1. Al2STe2 in Imm2: DFT-r2SCAN (remark: doubtful) electron effective mass 0.37 m_0
2. Mg2Pb3S5 in I4/mmm: DFT-PBEsol volume per atom 22.9 Å^3/atom
3. AlMg2Zn in P63/mmc: DFT-PBEsol volume per atom 18.9 Å^3/atom
4. C3H3IO2 in Cmce, pressurized to 2 GPa: r2SCAN+rVV10 volume per atom 11.6 Å^3/atom; vs lab value: C3H3IO2 (Cmce) at ambient pressure: volume 13.97 Å³/atom (213 K, diffraction)
5. CaPbP2O8 in C2/c: DFT-HSE06 threshold energy for strong absorption (10 per micrometer) 3.904 eV, spectral reflectance at 589 nm 9.607 %, refractive index at a wavelength of 589 nm 1.898, imaginary part of the refractive index at 589 nm 0.000, refractive index at a wavelength of 193 nm 1.769, imaginary part of the refractive index at 193 nm 0.376
6. HNiS2 in Pmn21: DFT (LDA) electronic DOS in a window of about ±0.2 eV centered on the Fermi energy 0.256 states/eV per atom
7. molybdenum oxydibromide (MoOBr2) in C2/m, pressurized to 6 GPa: GAM electronic DOS in a window of about ±0.2 eV centered on the Fermi energy 0.376 states/eV per atom
8. GaAl6P7 in R3m: DFT-PBEsol electron effective mass 0.33 m_0
9. beta-PbO in Pbcm, +1% uniaxial strain along [010]: optB88-vdW volume per atom 20.0 Å^3/atom; vs lab value: unstrained PbO (Pbcm): volume 19.08 Å³/atom (diffraction)
10. Cd2La5Sn in I4/mcm, -3.6% (001) biaxial strain: r2SCAN+D3(BJ)-ATM+SOC electronic DOS in a window of about ±0.4 eV centered on the Fermi energy 1.308 states/eV per atom
11. Ca2Pd2Zn in Immm: DFT-HSE06 ΔHf -0.77 eV per atom
12. AsCrIr5 in P4/mmm: PET-OMat-S (machine-learned potential) volume per atom 15.0 Å^3/atom
13. MgZnSn2P4O16 in C2/m: DFT-PBEsol volume per atom 11.6 Å^3/atom
14. C4H4Br2 in P-1, on the lattice of C4H4I2: HSE06+D3 theoretical energy gap 3.96 eV
15. AuMn5 in P-62m: TPSS electronic DOS in a window of about ±0.2 eV centered on the Fermi energy 1.199 states/eV per atom, spin polarization around the Fermi energy -66.20 %, largest local spin magnetic moment μ_spin 3.636 μ_B
16. CoGaInO6Sc in R3: DFT-r2SCAN ΔHf -2.20 eV per atom
17. Sr4PdCu3 in Pmm2: DFT-PBEsol ΔHf -0.17 eV per atom
18. dinickel germanide (Ni2Ge) in P4/nmm, -2% (001) biaxial strain: DFT-PBEsol (remark: doubtful: the average over energy may be far from the value at the Fermi level itself, and can even change the other way) electronic DOS in a window of about ±0.2 eV centered on the Fermi energy 0.273 states/eV per atom
19. Hf3N5Zr2 in C2/m: DFT-PBEsol ΔHf -1.98 eV per atom
20. AuK2LiTe2 in C2/m: DFT-PBEsol threshold energy for strong absorption (10 per micrometer) 2.379 eV, spectral reflectance at 589 nm 23.70 %, refractive index at a wavelength of 589 nm 2.896, imaginary part of the refractive index at 589 nm 0.073, refractive index at a wavelength of 193 nm 1.090, imaginary part of the refractive index at 193 nm 1.300
21. MnAg7 in I4/mmm: SevenNet-0 (machine-learned potential) (remark: doubtful) ΔHf 0.07 eV per atom
22. MgCdSe2 in P4/mmm: DFT (LDA) Debye temperature (elastic) 309.6 K
23. strontium thioaluminate (SrAl2S4) in I422: DFT (LDA) (remark: without LO-TO splitting) highest phonon wavenumber at q = 0 (without LO–TO splitting) 518 cm-1
24. AlBNP in C2/m: DFT (LDA) direction-averaged hole mass mh (harmonic mean) 0.632 m_0
25. AsGe3MoV in Cm: DFT-PBEsol theoretical energy gap 0.00 eV
26. MnSb2Sr in P4/nmm, +0.75% (001) biaxial strain: DFT (LDA) largest local spin magnetic moment μ_spin 3.562 μ_B; vs lab value: unstrained MnSb2Sr (orthorhombic Pnma): ordered moment 3.8 μB (for Mn, neutron diffraction)
27. BiTh in P63/mmc: SOGGA11 (remark: without LO-TO splitting) highest phonon wavenumber at q = 0 (without LO–TO splitting) 125 cm-1
28. elpasolite AlH6K2Li: DSH threshold energy for strong absorption (10 per micrometer) 7.157 eV, spectral reflectance at 589 nm 7.388 %, refractive index at a wavelength of 589 nm 1.746, imaginary part of the refractive index at 589 nm 0.000, refractive index at a wavelength of 193 nm 2.293, imaginary part of the refractive index at 193 nm 0.019
29. P2Pt2U in P4/nmm: DFT (LDA) ΔHf -0.59 eV per atom
30. RbYbSe2 in R-3m: MACE-MPA-0 (machine-learned potential) (remark: doubtful: it relaxed to a cell whose proportions differ from the given one's by over 8%) volume per atom 33.2 Å^3/atom
31. Na2FeC5N6H4O3 in Pnnm, -1% (001) biaxial strain: DFT-HSE06 theoretical min. direct gap 4.028 eV, direction-averaged hole mass mh (harmonic mean) 4.395 m_0; vs lab value: unstrained Na2FeC5N6H4O3 (Pnnm): optical gap 2.5 eV (single crystal, along c, 100 K, polarized absorption)
32. AsIn3Sb2 in I4/mmm, +1.6% strain along [110], no Poisson relaxation: DFT-HSE06 theoretical energy gap 0.00 eV